First-principles data

## Y2MoAl3 (#166)
GGA-PBEsol results
enthalpy of formation: -0.4 eV per atom

## BaCO3 (#160), ε_biax = +0.5% in the (0001) plane
GGA-PBEsol results
volume: 15 Å³ per atom
observed: unstrained BaCO3 (Pnma): volume = 15.19 Å³/atom (diffraction)

## Y2ZrIn2 (#71)
GGA-PBEsol results
polycrystalline longitudinal sound velocity: 4.272 km s⁻¹
transverse sound velocity vt of the polycrystalline aggregate: 2.331 km s⁻¹
Debye temperature from elastic wave velocities: 260.4 K

## Ga6N4PAs (#156)
GGA-PBEsol results
computed energy band gap: 0.0 eV

## Ca2Cu2Ga (#12)
DFT-LDA results
density of states within about 0.4 eV of the Fermi energy: 0.529 states/eV per atom

## Ga3B2As4Sb (#44)
WC results
volume: 20 Å³ per atom

## NiIr2 (P-3m1)
HSE results
volume: 13 Å³ per atom

## VAu4 (#139), (001)-plane biaxial strain: +3%, cell clamped out of plane
HSE results
computed energy band gap: 0.0 eV